Calculated properties

Crystal & Symmetry & Case & experiment & Method & Remark & Result \\
\hline
monoclinic FeSc$_{5}$ & No. 12 & (100) slab, 15.3 Å thick & - & PBEsol+DMFT & - & largest screened d-shell local moment in the paramagnetic phase 0.249 μB; max. d-shell μ$_{inst}$ 1.720 μB; ratio of the quasiparticle effective mass to the band mass 1.058 \\
1T-platinum disulphide & No. 164 & - & band gap = 0.95 eV & HSE06+D3(BJ) & doubtful: it relaxed to a cell whose proportions differ from the given one's by over 8% & calculated largest energy gap near the Fermi level 0.664 eV; calculated HOMO-LUMO gap 0.664 eV \\
monoclinic Bi$_{4}$GeSe$_{8}$Sn & No. 8 & - & - & r²SCAN+D3(BJ) & - & length of lattice vector a 26.99 Å; lattice constant b 4.105 Å; c-axis length 7.113 Å; mass per unit volume 7.018 g/cm³; average distance from each atom to its closest neighbor 2.819 Å; lattice parameter β (conventional cell) 95.03 deg \\
tetragonal InMnTi$_{2}$ & No. 123 & - & - & GGA-PBEsol & without LO-TO splitting & highest-frequency Γ mode without LO–TO splitting 299 cm-1 \\
trigonal Al$_{3}$As$_{6}$B$_{2}$Ga & No. 156 & germanium incorporated on the arsenic sublattice (GeAs) (site 3 of 6), sublattice concentration 1/24 & - & HSE & - & calculated largest energy gap near the Fermi level 0.663 eV; calculated HOMO-LUMO gap 0.000 eV \\
rhombohedral Mg$_{4}$SeTe$_{3}$ & No. 160 & (11$\bar{2}$0) slab, 6.7 Å thick & - & HSE & - & average distance from each atom to its closest neighbor 2.656 Å; slab thickness d between the centres of the outermost atoms 4.932 Å; minimum atomic pair distance r$_{min}$ 2.489 Å \\
tetragonal CaCu$_{2}$Sr$_{2}$ & No. 127 & - & - & SG4 & - & density of states N(E) averaged over approximately E$_{F}$ ± 0.4 eV 0.647 states/eV per atom \\
Nb2AsP & C2 & Zr substituting for Nb (site 3 of 5), 1 in 16 & - & GGA-PBEsol & doubtful & calculated HOMO-LUMO gap 0.000 eV \\
monoclinic LiO$_{2}$Sb & No. 11 & - & - & SOGGA & - & G$_{VRH}$ 12.70 GPa; E$_{Hill}$ 32.16 GPa; ν$_{VRH}$ 0.266; longitudinal sound velocity v$_{l}$ (polycrystalline) 2.899 km s⁻¹; shear sound speed (polycrystalline) 1.637 km s⁻¹; Debye temperature from elastic constants 224.5 K \\
Cr & Pm-3n & - & Cr (Im-3m): volume = 11.99 Å³/atom (diffraction) & MEAM (force field) & - & V/N 12.5 Å³ per atom \\
monoclinic Al$_{2}$As$_{6}$GaIn$_{3}$ & No. 8 & lead incorporated on the indium sublattice (PbIn) (site 2 of 3), sublattice concentration 1/9 & - & HSE & - & calculated largest energy gap near the Fermi level 0.664 eV; calculated HOMO-LUMO gap 0.000 eV \\
orthorhombic Ba$_{2}$PdSr$_{3}$ & No. 71 & - & - & GGA-PBEsol & - & Debye temperature from elastic constants 140.5 K \\